formula	space group	functional	remark	theoretical energy gap [eV]	experiment
tetragonal Cs4PbSnGe2	#82	HSE06	-	1.26	-
Rb2ZrAs2	P-4m2	HSE06	-	1.17	-
tetragonal TiPd3	#139	PBEsol	-	0.00	-
trigonal Ba3MgCd5As6	#157	HSE06+D3	-	1.30	-
tetragonal LuTh2Si6C2N9	#100	HSE06	-	3.21	-
tetragonal Cd2ZnBe7Te10	#115	HSE06	-	2.30	-
Ru2Ir	Cmcm	PBEsol	-	0.00	-
hexagonal TlBiTe2	#194	HSE06	without spin-orbit coupling	0.94	-
GdMgRuB6	P2/m	HSE06	-	0.00	-
orthorhombic HgTa3O7F3	#38	HSE06	-	1.90	-
chalcopyrite MgSiN2	#122	HSE06	-	4.75	MgSiN2 (Pna21): band gap 5.6 eV (X-ray emission and absorption)
tetragonal BaWS4	#88	HSE06	-	2.31	-
rhombohedral YGaTe2	#166	HSE06+D3	-	0.00	-
tetragonal SrOsRhP2	#119	r2SCAN	-	0.00	-
WOsB2	P-6m2	r2SCAN	-	0.00	-
monoclinic ThTeSe2	#11	HSE06	-	1.08	-
triclinic CsIn5(TeO3)4Br8	#1	an optimally tuned hybrid with spin-orbit coupling	-	5.80	-
orthorhombic LiSi2As3	#36	DD-RSH-CAM with spin-orbit coupling	-	1.71	-
tetragonal Tl2GaGe2Si2BO12	#80	HSE06	-	5.59	-
monoclinic CaV4O11	#12	HSE06	-	3.59	-
wolframite-type InTaO4	-	HSE06	-	5.32	-
calcite-type InBO3	R-3c	HSE06	-	4.70	band gap 5.4 eV (powder)
cubic MgMoO4	#214	r²SCAN+U	-	4.24	MgMoO4 (C2/m): band gap 4.97 eV (single crystal, optical absorption edge)
tetragonal MgZnBe2S4	#82	HSE06	-	4.13	-
monoclinic CsTlIn2Te4	#15	HSE06	-	1.94	-
cubic RuBe2Si	#225	r2SCAN	-	0.00	-
rhombohedral Nd3Th4N7	#146	r2SCAN	4f levels left out	0.00	-
NbOCl2	C2	G0W0 with spin-orbit coupling	-	2.30	-
orthorhombic HfZrO	#65	r2SCAN	-	0.00	-
rhombohedral PoTe3O12	#148	r2SCAN	-	1.21	-
rhombohedral AgAsSe2	#148	HSE06 with spin-orbit coupling	-	1.60	AgAsSe2 (rocksalt (B1), Fm-3m): band gap 0.9 eV
orthorhombic Ba7Ru2O12	#18	HSE06	-	2.82	-